Calculated properties

Crystal; Space group; Functional; Result; expt.
ZnMn4O5; I-4; r2SCAN+U; "largest site-resolved magnetic moment 3.99 μ_B; saturation magnetization 0.00 T; FM stabilisation energy against the most favourable competing order -142 meV per magnetic atom"; -
ThNi2; I41/amd; r²SCAN; volume per atom 18.1 Å3/atom; ThNi2 (P6/mmm): volume 17.47 Å³/atom (diffraction)